Calculations on monoclinic HgZnSeS (space group Cc) (+2.4% axial strain in the [010] direction) with Stillinger-Weber (force field) (remark: without LO-TO splitting) yield a highest Γ-point phonon frequency of 430 1/cm.
With GGA-PBEsol, we obtain for rhombohedral sodium hydroselenide (space group R-3m) (remark: without LO-TO splitting) a highest Γ-point phonon frequency of 2227 1/cm.
Calculations on tetragonal LiAg3I4 (space group I-42m) ((001) in-plane biaxial strain of +1%) with GGA-PBEsol (remark: without LO-TO splitting) yield a highest Γ-point phonon frequency of 274 1/cm.
With PET-MAD-S 1.6 (machine-learned potential), we obtain for orthorhombic GeNb3C3Sn (space group Amm2) (remark: without LO-TO splitting) a highest Γ-point phonon frequency of 573 1/cm.
With GGA-PBEsol, we obtain for tetragonal LaIrAs (space group I41md) ((100) in-plane biaxial strain of -1%) (remark: without LO-TO splitting) a highest Γ-point phonon frequency of 259 1/cm.
Calculations on tetragonal LuCu2GaS4 (space group I-4) with GGA-PBEsol (remark: without LO-TO splitting) yield a highest Γ-point phonon frequency of 339 1/cm.
With PET-MAD-S 1.6 (machine-learned potential), we obtain for orthorhombic Ga2InNSb2 (space group Imm2) (remark: without LO-TO splitting) a highest Γ-point phonon frequency of 587 1/cm.
Calculations on Ti2S3Se (space group P-3m1) (on the lattice of Hf2S3Se) with rVV10 (remark: without LO-TO splitting) yield a highest Γ-point phonon frequency of 303 1/cm.
With GGA-PBEsol, we obtain for trigonal ScTlSnBr6 (space group P312) (+1.5% axial strain in the [1-100] direction) (remark: without LO-TO splitting) a highest Γ-point phonon frequency of 227 1/cm.
Calculations on MgO (space group P3m1) (on the lattice of ZnO) with rigid-ion Morse (force field) (remark: without LO-TO splitting) yield a highest Γ-point phonon frequency of 730 1/cm. When unstrained MgO (rocksalt, Fm-3m) is measured, the highest zone-centre phonon is 401 cm⁻¹ (powder, IR absorption).
Calculations on Y2Zr2Ag (space group I4/mmm) with SevenNet-0 (machine-learned potential) (remark: doubtful: it relaxed to a cell whose proportions differ from the given one's by over 8%; without LO-TO splitting) yield a highest Γ-point phonon frequency of 131 1/cm.
With GGA-PBEsol, we obtain for tetragonal RbMg4Sb3 (space group P4/mmm) (P = 2 GPa) (remark: without LO-TO splitting) a highest Γ-point phonon frequency of 285 1/cm.
With r²SCAN, we obtain for Ti4ZnInC2 (space group P-6m2) (remark: without LO-TO splitting) a highest Γ-point phonon frequency of 634 1/cm.
With HSE06+D3(BJ), we obtain for GaBiSe (space group P21/m) (on the lattice of AlBiSe) (remark: without LO-TO splitting) a highest Γ-point phonon frequency of 269 1/cm.
With HSE, we obtain for rhombohedral ordered PbSe0.8Te0.2 (space group R-3m) ((0001) in-plane biaxial strain of +1%) (remark: without LO-TO splitting) a highest Γ-point phonon frequency of 145 1/cm.
With PET-OMat-S (machine-learned potential), we obtain for cubic Nb2MnRu (space group Fm-3m) (remark: without LO-TO splitting) a highest Γ-point phonon frequency of 201 1/cm.
Calculations on CuBTeSe (space group Cc) with r²SCAN (remark: without LO-TO splitting) yield a highest Γ-point phonon frequency of 548 1/cm.
With r²SCAN, we obtain for trigonal VMoSi4C6 (space group P3m1) (remark: without LO-TO splitting) a highest Γ-point phonon frequency of 811 1/cm.
With GGA-PBEsol, we obtain for SrIrNiZn (space group R3m) (remark: without LO-TO splitting) a highest Γ-point phonon frequency of 251 1/cm.
Calculations on trigonal Zr2Se (space group P-3m1) (in the unit cell of Zr2S) with HSE12s (remark: without LO-TO splitting) yield a highest Γ-point phonon frequency of 288 1/cm.
With HSE, we obtain for δ-AuSn (space group P63/mmc) (+3% uniaxial strain along [1-100], other dimensions held) (remark: without LO-TO splitting) a highest Γ-point phonon frequency of 150 1/cm.
Calculations on cubic ZnLaYAl (space group F-43m) with r²SCAN (remark: without LO-TO splitting) yield a highest Γ-point phonon frequency of 220 1/cm.
With rVV10, we obtain for rhombohedral SnSb2Te4 (space group R-3m) (-1.5% axial strain in the [1-100] direction) (remark: without LO-TO splitting) a highest Γ-point phonon frequency of 155 1/cm. Experiment gives unstrained SnSb2Te4 (rhombohedral septuple-layer, R-3m) a highest zone-centre phonon of 162.4 cm⁻¹ (single crystal, 300 K, Raman).
Calculations on rhombohedral Sn2Cd3SeTe4 (space group R-3m) with r2SCAN+rVV10 (remark: without LO-TO splitting) yield a highest Γ-point phonon frequency of 146 1/cm.